Compound	Space group	Theory	Remark	Result	observed
C18H36F6N4NiO6S4	#2	r2SCAN+rVV10	-	energy of formation -0.5 eV/atom	-
AgGa2Mg2	#12	r²SCAN	-	wavelength (dip in reflectance) 740 nm; reflectance (dip in reflectance) 62 %	-
NiSc6Se5	#12	HSE	-	computed band gap 0.0 eV	-
Nb4MoIr5	P4/mmm	r²SCAN	-	reflectance (450 nm) 60 %; reflectance (550 nm) 59 %; reflectance (633 nm) 54 %; reflectance (650 nm) 53 %	-
Al4Ba2F20Na2Sr	#14	r²SCAN	-	elastic constant (C44) 32.9 GPa; elastic constant (C55) 21.6 GPa; elastic constant (C66) 25.4 GPa; elastic constant (C15) 3.4 GPa; elastic constant (C25) -1.8 GPa; elastic constant (C35) 0.2 GPa	-
C10H18O2	#5	HSE	-	computed band gap 6.0 eV	-
Al3Ga2Zr	#15	r²SCAN	-	permittivity at 633 nm (ε1) 0.99; permittivity at 633 nm (ε2) 34	-
hexagonal Al2BaO4	#173	r²SCAN	-	mean electron mass 0.47 m_e	-
Al5HfIr	#123	r²SCAN	-	absorption of a small sphere in water (400 to 700 nm) 16 μm²/μm³; absorption of a small sphere in water (700 to 1350 nm) 6.1 μm²/μm³	-
Bi2CLa4	#139	r2SCAN+rVV10	metallic, and in good metals electrons carry most of the heat	bulk over shear modulus 2.46; longitudinal sound speed 3.42 km/s; transverse sound speed 1.76 km/s; mean sound speed 1.97 km/s; Debye temperature 185 K; minimum lattice thermal conductivity 0.39 W/(m K)	-
Np2O6Pa	#71	r²SCAN	-	states at Fermi level with spin-orbit coupling 0.40 per eV per atom	-
Ca3Ga4Mg7	#12	r²SCAN	-	plasma frequency 3.57 eV; rms Fermi velocity 5.30 ×10⁵ m/s; resistivity times mean free path 21.6 ×10⁻¹⁶ Ω m²; lowest plasma frequency 3.03 eV; highest plasma frequency 4.05 eV; resistivity times mean free path along best axis 16.9 ×10⁻¹⁶ Ω m²	-
Ag2I4Po	#87	r2SCAN+rVV10	-	volume 36 Å³/atom	-
Cs3Np2Se6Zr	#12	r2SCAN+rVV10	-	computed band gap 0.0 eV	-
Ge2SbSe3	#11	r2SCAN+rVV10	-	mean Bader basin volume (Ge) 18.4 Å³; mean Bader basin volume (Sb) 26.4 Å³; mean Bader basin volume (Se) 30.7 Å³	-
Ir5RhW2	#38	r²SCAN	-	interband ε2 (0.5 eV) 54; interband ε2 (0.75 eV) 45; interband ε2 (1 eV) 37; interband ε2 (1.25 eV) 32; interband ε2 (1.5 eV) 29; interband ε2 (2 eV) 32	-
La2PtAu3Ge4	P-4m2	r²SCAN	-	absorption of a small sphere in water (400 to 700 nm) 17 μm²/μm³; absorption of a small sphere in water (700 to 1350 nm) 6.7 μm²/μm³	-
Al2RhTa	#123	r²SCAN	-	states at the Fermi level 0.30 per eV per atom	-
F6HgRh	#148	r²SCAN	-	mean electron mass 16.00 m_e	-
AsCoSc4	#62	r²SCAN	-	energy of formation -0.6 eV/atom	-
Au3Pd4Sb	#139	HSE	-	computed band gap 0.0 eV	-
Tl3Cr2HfS6	C2/m	r²SCAN	-	energy of formation -1.0 eV/atom	-
Ba2GeSn2	#12	r²SCAN	-	states at Fermi level with spin-orbit coupling 0.43 per eV per atom	-
PaSi2	#191	r²SCAN	-	width of hyperbolic range 0.00 eV; mean interband ε2 from 800 to 2500 nm 46	-
Rh5Y4Zr	#123	r²SCAN	-	states at the Fermi level per eV per atom of its element (Y 4d) 0.32; states at the Fermi level per eV per atom of its element (Zr 4d) 0.58; states at the Fermi level per eV per atom of its element (Rh 4d) 0.46	-
BaF6Ni2	#162	r2SCAN+U shifted to the HSE06 gap	-	onset of direct absorption at 1 per μm 6.36 eV; computed onset above band gap 0.18 eV; onset of direct absorption at 10 per μm 8.34 eV; direct absorption at 589 nm 0.00 per μm; efficiency of an ideal solar cell 0.5 μm thick by direct absorption 0.0 %	-
C10H10ClNO4	#11	r2SCAN+rVV10 shifted to the HSE06 gap	-	refractive index at long wavelengths 1.75; electronic permittivity 3.08; refractive index at 589 nm 1.80; birefringence at long wavelengths 0.398; birefringence at 589 nm 0.447; Abbe number 25	-
C15H15ClCuN3	#36	r2SCAN+rVV10	-	field gradient Vzz (Cu) 1.78 ×10²¹ V/m²; field gradient's asymmetry (Cu) 0.30; quadrupole coupling size (Cu) 9.46 MHz; highest NQR line (Cu) 4.80 MHz; field gradient Vzz (Cl) 4.97 ×10²¹ V/m²; field gradient's asymmetry (Cl) 0.16	-
Rb3LaAc2Te6	C2/m	r2SCAN shifted to the HSE06 gap+SOC	-	computed onset above band gap 0.44 eV; onset of direct absorption at 10 per μm 2.85 eV; direct absorption at 589 nm 0.00 per μm; efficiency of an ideal solar cell 0.5 μm thick by direct absorption 8.3 %	-
Ba2ScNpO6	Fm-3m	r2SCAN+U	-	field gradient Vzz (Ba) 0.59 ×10²¹ V/m²; field gradient's asymmetry (Ba) 0.00; quadrupole coupling size (Ba) 3.36 MHz; highest NQR line (Ba) 1.68 MHz; field gradient Vzz (Sc) 0.153 ×10²¹ V/m²; field gradient's asymmetry (Sc) 0.00	-
laffittite (AgAsHgS3)	-	GW (G₀W₀@r2SCAN)	-	computed least direct gap 2.18 eV; quasiparticle weight at valence top 0.75; quasiparticle weight at conduction bottom 0.78; computed band gap with spin-orbit coupling 2.11 eV; computed least direct gap with spin-orbit coupling 2.17 eV	optical gap 1.9 eV (at an unstated temperature), band gap 1.9 eV (powder)
AuCl3Fr4	#65	HSE	-	computed band gap 3.6 eV	-